Calculated properties

formula & symmetry & system & functional & remark & E_vac − E_F [eV] & measured \\
\hline
Al2Pd & Fm-3m & (111) facet, slab thickness = 6.9 Å & AM05 & - & 4.03 & - \\
ZrTiSe4 & P2/m & sheet, 2 layers & PBE+D3(BJ) & - & 5.33 & - \\
ε-Hf3N2 & - & (11-20) facet, slab thickness = 11.3 Å & GGA-PBE & - & 3.21 & - \\
Sb2STe2 & R3m & sheet, 3-layer & DFT-LDA & doubtful & 4.20 & Sb2STe2 (R-3m): work function 5 eV (single crystal, (0001) face, two-photon photoemission) \\
V3S4 & P6_3/m & (0001) facet, slab thickness = 8.0 Å & r²SCAN & - & 4.79 & - \\
Au3Bi & Pmmn & (100) surface, 11.6 Å film & revPBE & - & 4.47 & - \\
Pt2GeSi & Pmc2_1 & (010) facet, slab thickness = 18.3 Å & DFT-LDA & - & 4.92 & - \\
Al4CuRu & R-3m & (11-20) facet, slab thickness = 6.1 Å & DFT-LDA & - & 4.58 & - \\